Computed values

monoclinic NaNpTe3Tl (P2_1/m, no. 11) by r2SCAN+rVV10 -> net magnetization 0.00 μB per atom
Ba2NiFe10Sn2O22 (P-3m1) by r2SCAN+U -> net magnetization 0.32 μB per atom
monoclinic Ba8Ga2Pt (C2/m, no. 12) by r2SCAN -> net magnetization 0.00 μB per atom
BaGaF6 (R-3m) by r2SCAN -> net magnetization 0.12 μB per atom
rhombohedral CaZn9Zr2 (R-3m, no. 166) by r2SCAN -> net magnetization 0.16 μB per atom
Cu2Cd(SeO3)2Cl2 (C2/c) by r2SCAN+U -> net magnetization 0.00 μB per atom
tetragonal EuFe2Si2 (I4/mmm, no. 139) by r2SCAN -> net magnetization 0.00 μB per atom
monoclinic Ca3O6Sb (C2/m, no. 12) by r2SCAN -> net magnetization 0.10 μB per atom
orthorhombic Cu2FeNi (Pmm2, no. 25) by r2SCAN -> net magnetization 0.00 μB per atom
brownmillerite Ca2GaMnO5 (Pnma, no. 62) by r2SCAN+U -> net magnetization 0.44 μB per atom
orthorhombic FeScZr2 (Immm, no. 71) by r2SCAN -> net magnetization 0.00 μB per atom
CoPd12Cu3 (P4/mmm) by r2SCAN -> net magnetization 0.27 μB per atom
NaPuTeSe (R3m) by r2SCAN+rVV10 -> net magnetization 1.25 μB per atom
tetragonal Bi5VZr10 (I422, no. 97) by r2SCAN -> net magnetization 0.00 μB per atom
monoclinic cobalt metavanadate (C2/c, no. 15) by r2SCAN+U -> net magnetization 0.33 μB per atom; vs experimental value: CoV2O6 (P-1): saturation moment per atom 0.3556 μB (single crystal, in a saturating field, magnetisation)
orthorhombic Br6Ce4Si (Pbam, no. 55) by r2SCAN+U -> net magnetization 0.00 μB per atom